Simulation summary

In<sub>3</sub>GaAl<sub>3</sub>P<sub>7</sub> [Imm2, no. 44], neutral antisite In on the Al sublattice (In<sub>Al</sub>) (site 1 of 3), cell size N<sub>atoms</sub> = 28 by GW (G₀W₀@r²SCAN) -> calculated widest gap near the Fermi level 2.168 eV, calculated gap between filled and empty levels 2.168 eV
LaTaN2O [Pmc21] by optB86b-vdW -> calculated widest gap near the Fermi level 1.304 eV, calculated gap between filled and empty levels 1.304 eV [measured: LaTaN2O (C2/m): band gap = 1.99 eV (powder, diffuse reflectance)]
Hf3ZrS7Se [P3m1] by vdW-DF -> calculated widest gap near the Fermi level 0.612 eV, calculated gap between filled and empty levels 0.612 eV
rhombohedral barium bismuthate, substitutional Au impurity at the Bi site (Au<sub>Bi</sub>) (site 2 of 2), sublattice concentration 1/6 by r²SCAN+rVV10 -> calculated widest gap near the Fermi level 0.513 eV, calculated gap between filled and empty levels 0.448 eV